Computed values

Within HSE12, 3R-AlAgO2 (P = 3 GPa) is found to have a volume of 10.8 Å³ per atom. Measurements on AlAgO2 (P63/mmc) at ambient pressure find a volume of 11.09 Å³/atom (diffraction).
Within GFN1-xTB (tight binding), SnGe5Si2 [Cmm2] (+4.5% (001) biaxial strain) (remark: without LO-TO splitting) is found to have a top optical phonon of 312 cm⁻¹.
BaCd5 [P6/mmm] was studied in HSEsol+SOC, where its calculated band gap equals 0.00 eV.
NiCu3Mg2 [P-3m1] (on the lattice of NiCu3Al2) was studied in r²SCAN, where its mean distance to the nearest neighbour equals 2.516 Å and its mean distance from the Mg site to its 12 nearest neighbours equals 2.633 Å.
ZrPt2S4Te2 [P3m1] was studied in optB88-vdW, where its volume equals 22.7 Å³ per atom.
Within r2SCAN+D3(BJ), W2Mo2Se7S [Cm] (-0.5% strain applied along the [001] axis) (remark: without LO-TO splitting) is found to have a top optical phonon of 414 cm⁻¹.
Ga2BaSeSTe2 [Ama2] was studied in HSE06, where its calculated band gap equals 2.02 eV.
Within PBEsol, Zn3STe2 [P3m1] is found to have a bulk modulus of 56 GPa.